- trigonal InGa2PAs2 in P3m1, trigonal: PET-OMat-S (machine-learned potential) stiffness matrix element C44 29.41 GPa, Poisson's ratio (Voigt–Reuss–Hill average) 0.260, empirical-model Hv 4.965 GPa, longitudinal sound velocity vl (polycrystalline) 4.558 km/s, transverse elastic wave velocity in the polycrystal 2.597 km/s, Debye temperature from elastic constants 295.1 K
- pseudobrookite Fe2TiO5: PBE+U calculated minimum vertical band gap 2.388 eV; vs experiment: Fe2TiO5 (alloy, Cmcm): smallest direct gap 2.16 eV (diffuse reflectance)
- half-Heusler GdNiSb: PBE max. atomic spin moment ms 6.960 μ_B
- hexagonal PbZnS2 in P63mc, hexagonal, at the lattice parameters of PbZnSe2: rVV10 directionally averaged hole effective mass (harmonic mean) 0.897 mₑ
- tetragonal CdSnO2 in P4mm, tetragonal: PBE+D3(BJ) formation enthalpy -1.01 eV per atom
- InGaNAs in P3m1, +2.4% uniaxial strain along [0001]: r2SCAN average DOS within approximately ±0.2 eV of the Fermi level 0.105 states/eV per atom
- tetragonal CsPb2I5 in I4/mcm, tetragonal: HSE06@PBE calculated minimum vertical band gap 2.763 eV
- K2NiF4-type Ba2PbO4: HSE06 calculated band gap 2.33 eV; vs experiment: band gap 1.7 eV (tetragonal, powder)